Calculated properties

## ordered Hg₀.₂₅Zn₀.₇₅Te (space group Amm2)
DD-RSH-CAM results
calculated band gap: 1.60 eV

## gallium sulfide (Ga₂S₃) (space group R3̄c), on the lattice of In2S3
DFT-r2SCAN results
calculated band gap: 0.00 eV
measured: unstrained Ga2S3 (Cc): band gap = 3.2 eV

## BaCaPF (space group P4/nmm)
DFT-PBEsol results
calculated band gap: 1.49 eV

## C2Si3 (space group Imm2)
DFT-PBEsol results
calculated band gap: 0.00 eV

## ordered Mg₀.₂₅Zn₀.₇₅O (space group R3̄m), at 2 GPa
N12-SX results
calculated band gap: 3.44 eV
measured: Mg0.25Zn0.75O (alloy, P63mc): band gap = 3.83 eV (film, optical absorption)

## intermetallic CoPdNi₂ (space group R3m), +2.4% biaxial strain in the (0001) plane
DFT-HSE06 results
calculated band gap: 0.00 eV

## Ba₂TeI₂ (space group R3̄m)
r2SCAN+rVV10 results
calculated band gap: 2.93 eV

## intermetallic Ti₂CuAl (space group P4/mmm)
DFT (LDA) results
calculated band gap: 0.00 eV

## YZnSbO (space group P4/nmm)
DFT-PBEsol results
calculated band gap: 0.20 eV

## intermetallic LaLu₂Zn (space group P4mm), on the lattice of LaSc2Zn
HSE03+SOC results
calculated band gap: 0.00 eV

## Ag₃NbS₂TeSe (space group Cm), +2% biaxial strain in the (001) plane
DFT-PBEsol results
calculated band gap: 1.21 eV

## lithium selenide (LiSe) (space group P1̄)
DFT-HSE06 results
calculated band gap: 1.70 eV

## bismuth oxide (Bi₄O₇) (space group P1̄), +2% biaxial strain in the (001) plane, other dimensions held
GW (G0W0 from r2SCAN) results
calculated band gap: 2.32 eV
measured: unstrained Bi4O7 (P-1): band gap = 1.89 eV (optical gap quoted from earlier work)

## intermetallic SrIrCuZn (space group R3m)
PBEsol+U results
calculated band gap: 0.00 eV

## tantalum iridium germanide (TaIrGe) (space group P6̄m2), on the lattice of HfIrGe
DFT-r2SCAN results
calculated band gap: 0.00 eV
measured: unstrained TaIrGe (cubic half-Heusler (LiAlSi-type), F-43m): band gap = 1.64 eV (ceramic, 300 K, UV-vis diffuse reflectance)

## zirconium indium nitride (Zr₂InN) (space group R3m)
HSEsol results
calculated band gap: 0.00 eV

## Rb2SCl6 (space group Fm-3m)
DFT-HSE06 results
calculated band gap: 2.86 eV

## SrNi2Si2 (space group I4/mmm), -1.2% biaxial strain in the (001) plane
DFT-HSE06 results
calculated band gap: 0.00 eV

## Ca₈SnGeP₂ (space group I4/mmm), at 3 GPa
DFT (LDA) results
calculated band gap: 0.00 eV

## NiCu8 (space group I4/mmm)
HSE03 results
calculated band gap: 0.00 eV

## niobium cobalt iridium silicide (NbCoIrSi₂) (space group I4̄m2)
DFT-HSE06 results
calculated band gap: 0.00 eV

## InAlSb2 (space group P-4m2), at 2 GPa
DFT-HSE06 results
calculated band gap: 1.42 eV

## CdZn₃S₃Te (space group P3m1), -0.75% uniaxial strain along [1-100]
DFT-PBEsol results
remark: doubtful: the gap is so narrow that the bands may be crossed or inverted
calculated band gap: 0.11 eV

## Ba2SrCdS4 (space group P2/m)
evGW@r2SCAN results
calculated band gap: 3.45 eV

## RbNaMg2P2 (space group P4mm)
B1WC results
calculated band gap: 2.05 eV

## titanium sulfide (TiS₂) (space group P6₃mc), +1.6% biaxial strain in the (0001) plane
HSE12 results
calculated band gap: 1.19 eV
measured: unstrained TiS2 (C6, P-3m1): optical gap = 0.7 eV (298 K, Ti1+xS2, x near 0)

## cerium gold silicide (CeAu₂Si₂) (space group I4/mmm)
DFT-HSE06 results
calculated band gap: 0.00 eV
measured: band gap = 0 eV (a metal, no gap)

## ScClIBr (space group C2)
rVV10 results
calculated band gap: 2.05 eV

## ordered Si₀.₂₅Ge₀.₇₅O₂ (space group P4̄), -1.2% biaxial strain in the (001) plane
r2SCAN50 results
calculated band gap: 10.10 eV

## intermetallic RuRh₇ (space group Fm3̄m)
DFT-r2SCAN results
calculated band gap: 0.00 eV

## aluminum sulfide (AlS) (space group C2/m)
DD-r2SCANH results
calculated band gap: 2.76 eV

## lanthanum yttrium iron silicide (La₂YFe₃Si₆) (space group C2/m)
DFT-r2SCAN results
calculated band gap: 0.00 eV